Simulation summary

LaLiS2 (P3m1, trigonal) | r²SCAN | electronic dielectric constant: 4.63
NbTa6Ge (Pmm2, orthorhombic) | r²SCAN | atomic volume: 17.8 Å³/atom
ScCuSr2O4 (P4/mmm, tetragonal) | r²SCAN | net magnetic moment μ: 0.00 μB/atom
KSbTe2 (R-3m, rhombohedral) | r2SCAN+rVV10 (remark: without LO-TO splitting) | highest-frequency Γ mode without LO–TO splitting: 159 cm-1
C3H (P6_3/mcm, hexagonal) | r²SCAN | 58.4 nm reflectivity calculated with time-dependent DFT: 29.6 % | 30.4 nm reflectivity calculated with time-dependent DFT: 2.86 % | inverse absorption coefficient α⁻¹ at 58.4 nm from time-dependent density functional theory: 5.3 nm | inverse absorption coefficient α⁻¹ at 30.4 nm from time-dependent density functional theory: 22.7 nm
TcTi2B2 (P4/mbm, tetragonal) | PBEsol | electrical resistivity of a square nanowire 8 nm wide at room temperature: 14.6 uOhm cm
LiGe (I4mm, tetragonal) | r²SCAN | majority-minus-minority spin polarisation of the current: 0.0 %
Hf2B2H (P-6m2, hexagonal) | rev-vdW-DF2 | mass per unit volume: 11.57 g/cm^3 | E_hull (compound itself excluded from the hull): 234 meV atom⁻¹ | Fermi-level density of states: 0.38 per eV per atom
Ti5Ru6Sb3 (R3m) | r²SCAN | mass per unit volume: 8.53 g/cm^3 | E_hull (compound itself excluded from the hull): 64 meV atom⁻¹ | cohesive energy: 5.55 eV per atom | Fermi-level density of states: 0.51 per eV per atom
TaHfH4 (P4/mmm, tetragonal) | r²SCAN | formation energy: -0.31 eV per atom
BaRb4As2Se (I4/mcm, tetragonal) | r2SCAN+rVV10 | atomic volume: 35.4 Å³/atom
Ga2S3 (Imm2), temperature: 300 | Boltzmann equation in PET-MAD, on a structure that the potential relaxed and DFT didn't | mean phonon thermal conductivity κ_ph at room temperature from the Peierls-Boltzmann equation with a learned interatomic potential: 13.34 W m-1 K-1 | lattice thermal conductivity along the most conductive direction at room temperature from the Boltzmann transport equation with a machine-learned potential: 21.11 W m-1 K-1 | κ_L along the lowest-κ direction at room temperature (MLIP, BTE): 8.83 W m-1 K-1 | lattice thermal conductivity anisotropy ratio κ_max/κ_min at room temperature (BTE, machine-learned potential): 2.39 | directionally averaged lattice thermal conductivity κ_L of the isotopically pure crystal at room temperature from the phonon BTE with an ML potential: 13.59 W m-1 K-1 | average phonon linewidth-to-frequency ratio at room temperature from the Boltzmann transport equation with a machine-learned interatomic potential: 0.9 %
Li2ZnSi (F-43m) | r²SCAN | formation energy: -0.29 eV per atom
MgKHF2 (P4/mmm, tetragonal) | a fit to the RPA's screening (on r2SCAN's bands) | inverse screening length μ: 1.41 Å⁻¹
LiLa2O6P (C2, monoclinic) | r2SCAN+rVV10 | atomic volume: 13.3 Å³/atom
beta-Cu4BaS3 | r2SCAN+rVV10 | mass per unit volume: 5.67 g/cm^3 | cohesive energy: 4.25 eV per atom
ReMo2Hf3Ge3 (Amm2, orthorhombic) | r²SCAN | r2SCAN logarithmically averaged phonon energy ħω_log: 13.4 meV | λ_L (clean limit, r2SCAN): 112 nm | ξ_0 (clean limit, r2SCAN): 13 nm | spread of SC gap Δ(k) over the FS, r2SCAN: 65 % | r2SCAN-calculated λ × mean-squared phonon energy: 265 meV²
CdBaLi2As2 (P2_1/c, monoclinic) | r2SCAN+rVV10 | atomic volume: 22.5 Å³/atom
Cu2NaSbS4 (I-42m, tetragonal) | HSE06 | calculated lowest direct bandgap: 1.39 eV
SrSbO3 (P2_1/c, monoclinic) | r2SCAN with independent particles and HSE06's gap, where absorption reaches 1 per μm (remark: by direct transitions alone, 0.86 eV above the indirect gap) | threshold energy hν for an absorption coefficient of 1 per micron: 2.87 eV
Be2Co2CeB4 (Immm, orthorhombic) | PBE | mass per unit volume: 6.09 g/cm^3 | E_hull (compound itself excluded from the hull): 164 meV atom⁻¹ | cohesive energy: 5.53 eV per atom | Fermi-level density of states: 0.79 per eV per atom
Te2Cl (C2/m, monoclinic) | r2SCAN+D4 | net magnetic moment μ: 0.00 μB/atom
zinc-blende GaAs (F-43m, cubic) | PBEsol | mean linear thermal expansion coefficient at room temperature (full QHA, PBEsol): 6.5 ×10⁻⁶ K⁻¹ | fraction of the positive thermal expansion canceled by negative-Grüneisen modes at room temperature (PBEsol): 14 % [measured: linear thermal expansion coefficient 5.73 10⁻⁶/K (295 K)]
Zn4NaAsTe3 (P6_3mc, hexagonal) | DD-r2SCANH with spin-orbit coupling | offset of the lowest direct gap above the band gap computed with DD-r²SCANH: 0.00 eV